AgSn2 (space group Fm-3m)
functional: PBEsol
V/N: 24.8 Å^3/atom

zinc-blende boron phosphide, +2.4% biaxial strain parallel to (001), zero out-of-plane strain
functional: r²SCAN
me*: 0.31 m₀
experimental value: unstrained BP (zincblende, F-43m): electron mass 0.67 m_e (300 K)

LiLuO2 (space group I41/amd)
functional: PBEsol
remark: without LO-TO splitting
highest Γ-point phonon frequency: 516 1/cm

α-aluminum hydride
functional: LDA
V/N: 7.7 Å^3/atom
experimental value: AlH3 (Pnnm): volume 9.52 Å³/atom (293 K, diffraction)